Computed values

| Formula | Space group | Case | Method | Remark | Theoretical smallest direct gap [eV] | experiment |
|---|---|---|---|---|---|---|
| hexagonal GaP | - | - | rVV10 | - | 1.336 | GaP (P63mc): band gap 2.19 eV (nanostructure, film, 10 K, photoluminescence excitation) |
| MoO₆Si₂(001) surface | C2/c | 7.3 Å thin film | HSE06 hybrid DFT | - | 1.084 | - |
| CdHg₂S₄Zn | P3m1 | - | HSE06 hybrid DFT | - | 1.126 | - |
| AgLaO(100) surface | P4/nmm | 12.0 Å thin film | r2SCAN meta-GGA | doubtful: the gap is so narrow that the bands may be crossed or inverted | 0.116 | - |
| AsLa₂Sb(11-20) surface | P6₃/mmc | 4.4 Å thin film | HSE06 hybrid DFT | - | 1.179 | - |
| Re₂SSeTe₂ | P-1 | sheet, 1L | optB88-vdW | - | 1.150 | - |
| Cs2NH5 | Cm | (010) surface, 4.4 Å film | HSE06 hybrid DFT | - | 3.261 | - |
| KScSe₂(10-10) surface | P-3m1 | 13.6 Å thin film | LAK | - | 2.213 | - |